First-principles data

Crystal; Space group; Case; Method; Result; observed
tungstenite (WS2); P63/mmc, No. 194; two-dimensional crystal, 1 layer; DFT (LDA); ionization energy 5.93 eV; WS2 (R3m): ionisation energy = 5.74 eV (film, 1 layer)
SrPt2; Fd-3m, No. 227; neutral Sr vacancy (V(Sr)), 24-atom cell, Pt-rich; MACE-MPA-0 (machine-learned potential); formation energy -0.41 eV; -
Sc2GaN3; P-3m1; (10-10) surface, 8.2 Å film; DFT-PBE; electron affinity 3.44 eV; -
NiCuAl2; P4/mmm, No. 123; (110) surface plane, 8.3 Å film; SevenNet-0 (machine-learned potential); surface energy 0.97 J/m2; -
Al4In2PAs5; Pm, No. 6; -; WC; mean electron effective mass 0.09 m_e; -
KNaH2; P4/mmm, No. 123; -; DFT-PBE; "shear modulus (Hill average) 13.49 GPa; Young's modulus (Hill average) 32.23 GPa; energy of mixing from NaH and KH in the Fm-3m structure 54.59 meV/atom; Poisson's ratio (Hill average) 0.195; longitudinal speed of sound in a polycrystal 5.007 km/s; transverse speed of sound in a polycrystal 3.083 km/s"; -
La4Mn7CoGe4; R3m, No. 160; -; PET-OMat-S (machine-learned potential); volume 19.4 Å³/atom; -
epsilon-FeSi; P213, No. 198; (001) surface plane, 6.6 Å film; DFT-HSE06; net magnetic moment 0.94 μB/atom; -